Calculated properties

r2SCAN+rVV10 run on K2TeCl6 (#14) finished: atomic volume = 28.4 Å³/atom; vs experiment: K2TeCl6 (Fm-3m): volume 28.96 Å³/atom (diffraction)
DFT-r2SCAN run on CoScTe (#216) finished: atomic volume = 18.2 Å³/atom
DFT-r2SCAN run on PbGa4O7 (#31) finished: atomic volume = 14.5 Å³/atom
rev-vdW-DF2 run on S2N2 (#14) finished: atomic volume = 16.2 Å³/atom
DFT-HSE06 run on CoF2 (#136) finished: atomic volume = 11.8 Å³/atom; vs experiment: volume 11.69 Å³/atom (diffraction)
r2SCAN+U run on CaLaFeMoO6 (#7) finished: atomic volume = 12.2 Å³/atom
DFT-r2SCAN run on Mg2Fe3Ga (#194) finished: atomic volume = 15.1 Å³/atom
DFT-r2SCAN run on Th2Zn17-type Sm2Fe15Al2 finished: atomic volume = 14.2 Å³/atom